Computed values

crystal  space group  system  expt.  functional  remark  result
tetragonal Ca-Ga-Al compound CaGa3Al  I4mm  at 8 GPa  -  r²SCAN  -  computed electronic band gap 0.00 eV
cinnabar (HgS)  P3221  +2% biaxial strain in the (0001) plane  unstrained HgS (α (cinnabar, hexagonal), P3121): band gap 2.0 eV  DD-r2SCANH  -  computed electronic band gap 2.53 eV
tetragonal Ca-Sc-In compound CaSc2In3  P4/mmm  -  -  TM  doubtful: it includes the strain energy of another functional's geometry  ΔH_f -0.47 eV atom⁻¹
rhombohedral ZrOHI  R-3m  -  -  r2SCAN+D3(BJ)  -  unit-cell parameter a 3.642 Å; lattice parameter c 33.22 Å; ρ 6.139 g/cm^3; mean NN distance 2.321 Å; distance from hydrogen to the closest atom in its first coordination shell 2.117 Å; longest H–X distance (X = first-shell neighbor) 2.330 Å
triclinic AlPOTeSe2  P1  -  -  HSE  -  computed direct gap E_g,dir 2.349 eV
trigonal calcium cobalt oxide CaCo2O6  P-31m  on the lattice of CaIr2O6  -  GGA-PBEsol  -  magnetic moment per atom 0.44 Bohr magnetons per atom
2H-MoTe2  P6_3/mmc  -1% biaxial strain in the (0001) plane  unstrained MoTe2 (P63/mmc): smallest direct gap 1.06 eV (spectroscopic ellipsometry)  DD-r2SCANH  -  computed direct gap E_g,dir 1.432 eV
cubic platinum germanide PtGe2  Fm-3m  on the lattice of PtSn2  unstrained PtGe2 (Pnnm): band gap 0 eV (metallic, no gap)  optB86b-vdW  -  computed electronic band gap 0.00 eV